DFT results

* Zn₂Hg₂Se₃Te (space group P3m1, no. 156): HSE06 calculated minimum direct band gap 0.587 eV, hole effective mass (harmonic mean over directions) 0.160 m_0
* L21 YAu₂In: SCAN cell volume per atom 21 Å3/atom; vs experiment: volume 20.47 Å³/atom (diffraction)
* Y₃Co₂Ga (space group P4/mmm, no. 123), (001) biaxial strain, ε∥ = -2.25%, ε⊥ = 0: SevenNet-l3i5 (machine-learned potential) minimum optical phonon frequency ω_min at the Γ point (imaginary modes negative) 33.50 cm^-1
* HfSc₂B₆ (space group P6/mmm, no. 191): MACE-MPA-0 (machine-learned potential) cell volume per atom 10 Å3/atom